Computed values

* rutile-type NiF₂, at 600 K: r2SCAN+U a-axis lattice thermal conductivity of a single 100 nm grain 5.3 W/(m·K), κL along b in a single 100 nm grain 5.3 W/(m·K), single-grain lattice thermal conductivity κl (c axis, 100 nm grain) 9.2 W/(m·K)
* ScTiSbO₆ (space group P3̄1c, No. 163): r2SCAN root mean square atomic displacement (O, ∥ c, 298 K) 0.074 Å, root mean square atomic displacement (O, ⊥ c, 298 K) 0.071 Å
* Sr₄HfO₆ (space group R3̄c, No. 167): r2SCAN static dielectric constant 19
* Tl₂Hg₂PdCl₈ (space group C2/m, No. 12), conduction-band electrons: r2SCAN + spin-orbit coupling thermopower at 300 K for a doping level of 1e+18 cm⁻³ -701 uV/K, thermopower at 300 K for a doping level of 1e+19 cm⁻³ -503 uV/K, thermopower at 300 K for a doping level of 1e+20 cm⁻³ -303 uV/K, thermopower at 300 K for a doping level of 1e+21 cm⁻³ -91 uV/K
* Sr₂Ag₂SbP (space group P6̄m2, No. 187), at 600 K: r2SCAN+rVV10 a-axis lattice thermal conductivity of a single 100 nm grain 0.76 W/(m·K), κL along b in a single 100 nm grain 0.76 W/(m·K), single-grain lattice thermal conductivity κl (c axis, 100 nm grain) 0.46 W/(m·K)
* CaZrV2O8 (space group I-4m2), at 300 K: r2SCAN 50% thermal conductivity accumulation frequency at 100 nm grain size 98 1/cm, 90% thermal conductivity accumulation frequency at 100 nm grain size 276 1/cm
* BiInO3 (space group R3c), electrons: HSE06 + spin-orbit coupling thermopower at 900 K for a doping level of 1e+18 cm⁻³ -757 uV/K, thermopower at 900 K for a doping level of 1e+19 cm⁻³ -559 uV/K, thermopower at 900 K for a doping level of 1e+20 cm⁻³ -361 uV/K, thermopower at 900 K for a doping level of 1e+21 cm⁻³ -167 uV/K
* Mg₃Ta₂O₈ (space group Cmce, No. 64): r2SCAN highest longitudinal-optic (LO) polar mode frequency 892 1/cm
* ZnSnSbAs (space group R3m, No. 160), hole transport: HSE06 + spin-orbit coupling thermopower at 300 K for a doping level of 1e+18 cm⁻³ 272 uV/K, thermopower at 300 K for a doping level of 1e+19 cm⁻³ 124 uV/K, thermopower at 300 K for a doping level of 1e+20 cm⁻³ 68 uV/K
* MgGa₂Te₂Se₂ (space group C2, No. 5): r2SCAN and r2SCAN+rVV10 (remark: signs depend on the cell's orientation) r63 Pockels coefficient 0.61 pm/V, r22 Pockels coefficient 0.11 pm/V
* C₁₄H₂₆N₂O₁₂Zn (space group P1̄, No. 2), hole transport: r2SCAN + spin-orbit coupling (remark: The holes are so heavy that they may hop rather than move in bands, which the calculation assumes) maximum power factor per unit relaxation time (PF/τ) at 300 K 1.7 ×10¹⁰ W/(m K² s), maximum power factor per unit relaxation time (PF/τ) at 600 K 1.0 ×10¹⁰ W/(m K² s), maximum power factor per unit relaxation time (PF/τ) at 900 K 0.84 ×10¹⁰ W/(m K² s)
* calcite-type ScBO₃, at 300 K: r2SCAN κL along a 18 W/(m·K), b-axis lattice thermal conductivity 18 W/(m·K), κ_lat (c axis) 17 W/(m·K); vs experimental value: thermal conductivity 23 W/(m K) (along c, 300 K, absolute steady-state longitudinal heat flow)